| crystal | space group | system | lab value | functional | remark | result |
|---|---|---|---|---|---|---|
| Mg3HgSe2Te2 | R3m | - | - | B1WC | - | calculated Eg^dir 1.288 eV |
| Ga2Al2P3Sb | C2 | - | - | SG4 | - | hole effective mass (harmonic mean over directions) 0.233 m₀; VRH shear modulus G 41.81 GPa; aggregate Young's modulus Y (VRH) 106.2 GPa; VRH Poisson's ratio 0.270; hardness (Vickers, empirical estimate) 6.314 GPa |
| ordered NaAlS1.5Te0.5 | C2 | - | - | DFT (r2SCAN) | - | lowest zone-center optical phonon frequency (negative if imaginary) 75.41 cm⁻¹; mean clamped-ion dielectric constant 4.173; long-wavelength refractive index n∞ averaged over polarisation directions 2.043 |
| SnPdSe4 | C2/m | - | - | rev-vdW-DF2 | without LO-TO splitting | highest phonon wavenumber at q = 0 (without LO–TO splitting) 238 cm⁻¹ |
| InMgNO | Pmc21 | - | - | SevenNet-l3i5 (machine-learned potential) | - | VRH shear modulus G 42.15 GPa; aggregate Young's modulus Y (VRH) 111.2 GPa; VRH Poisson's ratio 0.319; longitudinal sound velocity vl (polycrystalline) 5.718 km/s; transverse elastic wave velocity in the polycrystal 2.949 km/s; Debye temperature from elastic constants 403.3 K |
| ZrHfPbCaO6 | Cm | - | - | r2SCAN+rVV10 | - | ΔEf -3.21 eV per atom |
| orthorhombic perovskite InYO3 | - | at 3 gigapascals | InYO3 (P63cm) at ambient pressure: highest zone-centre phonon = 611 cm⁻¹ (powder, 295 K, Raman) | DFT (PBEsol) | without LO-TO splitting | highest phonon wavenumber at q = 0 (without LO–TO splitting) 626 cm⁻¹ |
| half-Heusler BiCoHf | F-43m | - | - | DFT (PBEsol) | - | lowest zone-center optical phonon frequency (negative if imaginary) 151.1 cm⁻¹; mean clamped-ion dielectric constant 19.83; average κL at 300 K 20.16 W m⁻¹ K⁻¹; mean κ_lat of the monoisotopic crystal at T = 300 K 20.25 W m⁻¹ K⁻¹; long-wavelength refractive index n∞ averaged over polarisation directions 4.453; signed birefringence (nε − nω) 0.000 |